1. monoclinic pentasulfur hexanitride (C2/c, No. 15): r²SCAN+rVV10 cell volume per atom 15.4 A^3/atom
2. orthorhombic barium orthosilicate (Pnma, No. 62): r²SCAN ρ$_{calc}$ 4.65 g cm⁻³, energy relative to competing phases 104 meV/atom, cohesive energy per atom 6.03 eV atom⁻¹; vs lab value: density = 5.4 g/cm³
3. monoclinic CaBiScSe$_4$ (P2/m, No. 10): the study of doping limits (r²SCAN+rVV10, against HSE06's band edges) n-type doping limit below the conduction band minimum 0.59 eV, p-type Fermi level limit above E$_v$ 0.15 eV, larger of the n-type and p-type doping limits 0.59 eV
4. rhombohedral ScSbSe$_3$ (R3m, No. 160): vdW-DF3-opt2 net magnetic moment μ 0.00 Bohr magnetons per atom
5. CsRbSn2O3 (R-3m): HSE06+D3 E$_{form}$ -1.50 eV atom⁻¹
6. cubic SrTiO3 (Pm-3m): r²SCAN+rVV10 ρ$_{calc}$ 5.15 g cm⁻³; vs lab value: density = 5.12 g/cm³ (293 K)
7. hexagonal HfRhGa(11$\bar{2}$0) surface (P$\bar{6}$2m, No. 189): r²SCAN γ$_{surf}$ 2.04 J m⁻²
8. orthorhombic Hf$_3$BN$_2$ (Cmcm, No. 63): PBEsol incompressibility 252 GPa
9. hexagonal titanium monophosphide(10$\bar{1}$0) surface (P6$_3$/mmc, No. 194): r²SCAN adsorption energy of the undissociated NH$_3$ molecule with the r²SCAN meta-GGA -1.09 eV
10. tetragonal MoRu$_4$Ga$_3$(001) surface (I4/mmm, No. 139), slab: large: r²SCAN energy of adsorption of CO (r²SCAN meta-GGA) -1.399 eV
11. inverse spinel NFO(013) surface (Imma, No. 74): r²SCAN (remark: may be polar) γ$_{surf}$ 1.60 J m⁻²
12. alpha-BaZn2As2 (Pnma): an optimally tuned hybrid with spin-orbit coupling calculated bandgap 0.70 eV; vs lab value: BaZn2As2 (tetragonal ThCr2Si2-type (beta), I4/mmm): band gap = 0.23 eV (ceramic, four-probe dc conductivity)
13. zircon-type lutetium orthovanadate: HSE06 net magnetic moment μ 0.00 Bohr magnetons per atom
14. tetragonal NaMgSb(001) surface (P4/nmm, No. 129): r²SCAN γ$_{surf}$ 0.25 J m⁻²
15. monoclinic Cs$_2$NaVO$_4$ (P2$_1$/m, No. 11): r²SCAN calculated direct gap E$_g$^dir 4.46 eV, bandgap calculated with spin–orbit coupling (SOC) 4.37 eV
16. trigonal PbVTeO$_6$ (P$\bar{3}$1c, No. 163): r²SCAN modulus of rigidity (G) 45 GPa, elastic modulus 117 GPa
17. cubic ordered Hf$_{0.5}$Ti$_{0.5}$W$_2$ (F$\bar{4}$3m, No. 216): r²SCAN net magnetic moment μ 0.00 Bohr magnetons per atom
18. orthorhombic Zr$_4$BN$_2$ (Cmcm, No. 63): r²SCAN+rVV10 ρ$_{calc}$ 6.76 g cm⁻³, energy relative to competing phases 55 meV/atom, cohesive energy per atom 7.08 eV atom⁻¹, density of states at the Fermi energy 0.31 per eV per atom
19. triclinic Hf$_7$SiO$_{16}$ (P1, No. 1): r²SCAN incompressibility 172 GPa
20. hexagonal Ag$_5$Al (P$\bar{6}$2m, No. 189): r²SCAN cell volume per atom 16.8 A^3/atom
21. Ba11In6O3 (I4/mcm), (211) surface: r²SCAN γ$_{surf}$ 0.57 J m⁻²
22. cubic Ta$_5$AuS (F$\bar{4}$3m, No. 216): r²SCAN cell volume per atom 17.6 A^3/atom
23. monoclinic Ta$_5$NbC$_6$ (C2/m, No. 12): PBEsol cell volume per atom 10.9 A^3/atom
24. monoclinic Ru$_2$O$_5$ (C2/c, No. 15), neutral O-site vacancy: r²SCAN net magnetic moment of the vacancy supercell relative to the pristine supercell 0.00 Bohr magnetons